| Compound | Symmetry | Case | Functional | Remark | Result | lab value |
|---|---|---|---|---|---|---|
| In2GaPAs2 | P3m1, #156 | - | DFT (PBE) | - | formation energy from the elements -0.2 eV per atom | - |
| ordered Si0.5Ge2.5N4 | Pm, #6 | neutral germanium monovacancy (site 1 of 5), 28-atom simulation cell | r2SCAN meta-GGA | - | total spin magnetic moment of the cell 4 μ_B; maximum atom-resolved spin moment 0.398 μ_B | - |
| ordered Ge0.5Si2.5N4 | I-4, #82 | gallium at the silicon position (site 1 of 2), 1 out of 10 | DFT (PBEsol) | doubtful: it includes the strain energy of another functional's geometry | energy of substitution 3.0 eV | - |
| YAuPb | F-43m | (110) surface, 9.5 Å film | r2SCAN meta-GGA | doubtful | work function Φ 3.7 eV | - |
| HfSnO4 | Cmmm | (100) surface, 6.8 Å film | DFT-LDA | - | ionisation energy 8.0 eV | - |
| Ti3CoNi4Si4 | Pm, #6 | neutral nickel monovacancy (site 4 of 4), 24-atom simulation cell | DFT (PBEsol) | - | average outward relaxation of the first-neighbor shell around the defect -0.017 Å; maximum host-atom displacement Δr_max 0.088 Å | - |
| SnSi5Ge6 | Pmm2, #25 | phosphorus at the germanium position (site 4 of 4), 1 out of 12 | PET-OMAD-S (machine-learned potential) | - | energy of substitution 0.0 eV | - |
| ordered Sn0.2Si0.8C | P3m1, #156 | neutral silicon monovacancy (site 4 of 4), 30-atom simulation cell, with respect to the elemental phases | DFT (PBEsol) | - | energy of formation 7.8 eV | - |
| La2Bi | I4/mmm, #139 | tantalum at the lanthanum position (5-fold site), 1 out of 20 | RPBE | - | density of states within about 0.4 eV of the Fermi energy 1.141 states/eV per atom | - |
| Hg3S2Se | Cm | (010) surface, 12.6 Å film | HSE06 hybrid DFT | - | computed minimum direct band gap 1.103 eV | - |
| InGaO3 II | - | germanium at the indium position, dopant: Ge, 25% | DFT (PBEsol) | - | computed energy gap between occupied and unoccupied states 0.000 eV | - |
| fluorite-type TiH2 | - | (111)-oriented surface, film thickness 17.9 Å | DFT (PBEsol) | doubtful: it includes the strain energy of another functional's geometry | specific surface energy 1.6 J m-2 | - |
| NbVO5 | Pmn21, #31 | - | PET-MAD-S 1.6+D3(BJ) (machine-learned potential) | - | incompressibility 116 GPa | - |
| Se3S | Im-3m, #229 | - | rev-vdW-DF2 | - | density of states within about 0.4 eV of the Fermi energy 0.527 states/eV per atom; modulus of rigidity (Hill average) 18.34 GPa; Young's modulus (Voigt–Reuss–Hill average) 50.91 GPa; VRH Poisson's ratio 0.388 | - |
| diamond-cubic Ge | - | (111)-oriented surface, H-terminated 9.8 Å slab | WC | - | electron affinity χ 4.0 eV | - |
| Ga4Se3S | Cm | sheet, 2 layers | rVV10 | doubtful | ionisation energy 5.6 eV | - |
| BaCaZnN2 | Cmcm, #63 | - | MACE-MPA-0 (machine-learned potential) | - | maximum zone-centre vibrational frequency of the computational cell 676.4 1/cm | - |
| Lu | P63/mmc, #194 | (0001)-oriented surface, film thickness 16.4 Å | r2SCAN meta-GGA | - | work function Φ 3.5 eV | Lu (P63/mmc): work function = 3.3 eV (experimental value quoted from Michaelson's 1977 compilation) |
| Pt3SSe5 | P3m1 | neutral S-on-Pt antisite (site 1 of 3), 36-atom cell | optB88-vdW | - | density of states within about 0.4 eV of the Fermi energy 0.242 states/eV per atom | - |
| ordered In0.5Ga0.5Se | - | atomically thin sheet | r2SCAN meta-GGA | - | lattice constant a 3.892 Å; b-axis lattice constant 10.55 Å; z_max − z_min of the atomic positions 3.264 Å | - |
| Y3AlO6 | Cmc21, #36 | - | DFT (PBEsol) | - | formation energy from the elements -3.6 eV per atom | - |
| Sc2InGaO6 | R3, #146 | lead at the gallium position, 1 out of 4 | TPSS | - | total spin magnetic moment of the cell 1 μ_B; maximum atom-resolved spin moment 0.221 μ_B | - |
| orthorhombic TaNi3 | - | (001)-oriented surface, film thickness 9.1 Å | PET-OMat-S (machine-learned potential) | - | specific surface energy 2.5 J m-2 | - |
| rutile (TiO2) | - | (001)-oriented surface, film thickness 8.9 Å | PET-MAD-S 1.6 (machine-learned potential) | - | specific surface energy 1.4 J m-2 | TiO2 (rutile, P42/mnm): mean surface energy = 2.2 J/m² (calorimetry) |
| InF3 | R-3c, #167 | gallium at the indium position, 1 out of 8 | SevenNet-0 (machine-learned potential) | - | energy of substitution -0.3 eV | - |
| PbSiGe2 | P3m1 | neutral Si-on-Ge antisite (next to 1 Pb and 3 Si), 32-atom cell | DFT (PBE) | - | density of states within about 0.4 eV of the Fermi energy 0.174 states/eV per atom | - |
| TiSSe | - | tellurium at the sulfur position in a sheet, 1 out of 12 | optB86b-vdW | - | work function Φ 5.5 eV | - |
| ordered Hg0.5Zn0.5Se | P3m1, #156 | (11-20)-oriented surface, film thickness 8.5 Å | DFT (PBE) | - | specific surface energy 0.1 J m-2 | - |
| InGa3SeS3 | P3m1 | I substituting for Se, 1 in 4 | PBEsol+D3(BJ) | doubtful: the moment doesn't fit the electron count, so bands are partly filled on this k-mesh | total spin magnetic moment of the cell 0.555 μ_B; maximum atom-resolved spin moment 0.037 μ_B | - |
| L12 Fe3Ni | - | - | revPBE | doubtful | Fermi-surface average of vF 2.591 10⁵ m/s | - |
| MnNiAs | F-43m | (110) surface, 6.0 Å film | DFT (PBE) | - | nearest-neighbor distance averaged over all atoms 2.402 Å; geometric slab thickness excluding atomic radii 4.023 Å; separation of the closest pair of atoms 2.364 Å | - |
| CdSnP2 | R3m, #160 | (11-20)-oriented surface, film thickness 4.2 Å | PBEsol+D3(BJ) | - | computed band gap Eg 1.3 eV | bulk CdSnP2 (chalcopyrite, I-42d): band gap = 1.17 eV |